Simulation summary

Calculations on rutile ZnF2 (at the r²SCAN equilibrium geometry) with r2SCAN with independent particles and G0W0's gap, where absorption reaches 1 per μm (remark: by direct transitions alone, 0.96 eV above the indirect gap) yield a calculated optical gap of 9.31 eV. Measurements on it find a band gap of 7.0 eV.
With G0W0 and the Wannier-Mott model, for the lowest exciton, which may be dark or indirect, we obtain for wurtz-stannite Cu2ZnSiS4 (at the r²SCAN equilibrium geometry) (remark: with the binding by the Wannier–Mott model) a calculated optical gap of 2.70 eV. Experiment gives it a band gap of 2.94 eV (orthorhombic, wurtzite-derived).
Calculations on Ag8SnSe6 (space group Pmn2_1) (at the r²SCAN equilibrium geometry) with G0W0 and the Wannier-Mott model, for the lowest exciton, which may be dark or indirect (remark: it relaxed far from the starting structure; with the binding by the Wannier–Mott model) yield a calculated optical gap of 0.89 eV. Experiment gives Ag8SnSe6 (Pmn21) a band gap of 0.82 eV.
Calculations on PbCrO4 (space group P2_1/c) (at the r²SCAN equilibrium geometry) with G0W0 and the Bethe-Salpeter equation, for the lowest exciton, which may be dark or indirect (remark: estimated for the indirect exciton, with the direct one at 2.58 eV) yield a calculated optical gap of 2.52 eV. In the lab, it shows a band gap of 2.3 eV.
With G0W0 and the Bethe-Salpeter equation, for the lowest exciton, which may be dark or indirect, we obtain for alpha-CuSCN (at the r²SCAN equilibrium geometry) a calculated optical gap of 3.67 eV. In experiments on CuSCN (phase not stated), the band gap is 3.4 eV.
With G0W0 and the Bethe-Salpeter equation, for the lowest exciton, which may be dark or indirect, we obtain for rock-salt AgBr (at the r²SCAN equilibrium geometry) (remark: estimated for the indirect exciton, with the direct one at 3.93 eV) a calculated optical gap of 2.42 eV. Experiment gives it a band gap of 2.69 eV (an indirect gap, at 4.2 K, by optical absorption, on a pure crystal).